LaWN3 in #63 / r2SCAN meta-GGA / computed E_gap: 1.73 eV; vs observed: LaWN3 (R3c): band gap = 1.2 eV (powder)
NiSeO3 in Pnma / r2SCAN+U / density: 5.59 g/cc
Ca4CoO5 in #166 / r2SCAN+U / density: 3.88 g/cc / decomposition energy (negative if stable): 30 meV atom⁻¹
Li5OCl3 in #123 / HSE06 hybrid DFT / computed E_gap: 6.50 eV
WNCl3 in #102 / rev-vdW-DF2 / computed E_gap: 1.42 eV
Ra2AcBiO6 in #4 / HSE06 hybrid DFT / computed E_gap: 3.36 eV
LuYH3 in #227 / PBEsol, quasi-harmonic to first order / mean linear thermal expansivity at room temperature calculated with the PBEsol functional: 7.2 ppm/°C / average linear thermal expansion coefficient from 300 to 1000 K calculated with PBEsol: 11.9 ppm/°C / thermodynamic Gruneisen parameter γth from PBEsol at room temperature: 0.97
Y2BiO2 in I4/mmm / r2SCAN meta-GGA / modulus of elasticity in shear: 36 GPa / modulus of elasticity in tension: 93 GPa